Compound & Space group & System & experiment & Theory & Volume [Å³ per atom] \\
\hline
Ba$_{2}$GaNbO$_{6}$ & Fm$\bar{3}$m & - & - & MACE-MPA-0 (machine-learned potential) & 14 \\
Bi$_{2}$Te$_{3}$ & P$\bar{3}$m1 & ε$_{biax}$ = -1% in the (0001) plane & unstrained Bi2Te3 (R-3m): volume 33.87 Å³/atom (diffraction) & PET-OMAD-S+D3(BJ) (machine-learned potential) & 32 \\
Ga$_{2}$Si$_{2}$O$_{7}$ & C2/m & - & - & PET-OMat-S (machine-learned potential) & 11 \\
Lu$_{2}$NO & R$\bar{3}$m & - & - & GGA-PBEsol & 13 \\